In4AlP5 [I-4m2] by PET-OMat-S (machine-learned potential) => volume 25.2 Å³/atom
HfMoSe2Te2 [P3m1] by r2SCAN+rVV10 => volume 25.3 Å³/atom
HSbS2 [C2/m], +1.6% isotropic strain within the (010) plane by PBEsol+D3(BJ) => volume 19.2 Å³/atom
TaCu2Al [P4/mmm] by DFT (PBEsol) => volume 13.9 Å³/atom
Ga6AlP3Sb4 [R3m] by r2SCAN meta-GGA => volume 25.1 Å³/atom
RuNiCuAl3 [P4mm] by DFT (PBEsol) => volume 12.6 Å³/atom
AuO [P4_2/mmc] by vdW-DF => volume 16.4 Å³/atom
Pb2Sn2Se3Te [Cm] by vdW-DF2 => volume 34.5 Å³/atom
Heusler ScAu2Al by SCAN => volume 17.1 Å³/atom
AlSb, -1.5% isotropic strain within the (110) plane by PET-OMAD-S (machine-learned potential) => volume 28.5 Å³/atom [expt.: unstrained AlSb (F-43m): volume 28.86 Å³/atom (diffraction)]
cubic GeTe [Fm-3m] by LAK => volume 28.5 Å³/atom [expt.: volume 26.81 Å³/atom (diffraction)]
YAl2GaN4 [Pm] by DFT (PBEsol) => volume 12.4 Å³/atom
Pb6S5Se [C2/m] by DFT (PBEsol) => volume 26.2 Å³/atom
BaRh2Sn [R-3m] by HSE06 hybrid DFT => volume 24.7 Å³/atom
orthorhombic tridymite (SiO2) [C222_1], under 4.5 GPa by DFT-LDA => volume 11.6 Å³/atom [expt.: SiO2 (C2221) at ambient pressure: volume 15.08 Å³/atom (diffraction)]
SnN [P-62m] by r2SCAN meta-GGA => volume 14.3 Å³/atom
PtIn2 [Fm-3m], +1.5% [110] uniaxial strain by SCAN+rVV10 => volume 21.3 Å³/atom [expt.: unstrained PtIn2 (Fm-3m): volume 21.48 Å³/atom (diffraction)]
CdSe [Cmc2_1] by SevenNet-0+D3(BJ) (machine-learned potential) => volume 28.8 Å³/atom [expt.: CdSe (P63mc): volume 28.05 Å³/atom (diffraction)]
Ti6O [P-31m], +2% [11-20] uniaxial strain by DFT (PBEsol) => volume 14.9 Å³/atom [expt.: unstrained Ti6O (P-31m): volume 15.43 Å³/atom (diffraction)]
SrThBr6 [C2/m] by HSE06+D3(BJ) => volume 36.3 Å³/atom
BaAgZn2 [R-3m] by DFT-LDA => volume 23.6 Å³/atom
LiAgGa2S4 [I-42m] by PET-MAD-S 1.6 (machine-learned potential) => volume 20.6 Å³/atom
Sr2Pd [I4/mmm] by SevenNet-l3i5 (machine-learned potential) => volume 35.2 Å³/atom
NbCuNi6 [Cmmm] by PET-OMAD-S (machine-learned potential) => volume 11.3 Å³/atom
SnPbCdO2Cl2 [Cm] by BEEF-vdW => volume 23.7 Å³/atom
TaSnSe2 [P-6m2], -0.75% [1-100] uniaxial strain by r2SCAN meta-GGA => volume 23.5 Å³/atom
TiNbV2N4 [P3m1] by BEEF-vdW => volume 11.2 Å³/atom
B5N4P [I-4], +0.8% [001] uniaxial strain by DFT (PBEsol) => volume 7.0 Å³/atom
CaLa2Pt3 [P4/mmm] by HSE06 hybrid DFT => volume 23.6 Å³/atom
Pt2AuZn3 [P4/mmm], under 3 GPa by MACE-MPA-0 (machine-learned potential) => volume 14.8 Å³/atom
Mg2Cd3Se5 [R-3m] by r2SCAN meta-GGA => volume 22.0 Å³/atom
HfSn2S6 [R-3] by HSE06+D3 => volume 23.5 Å³/atom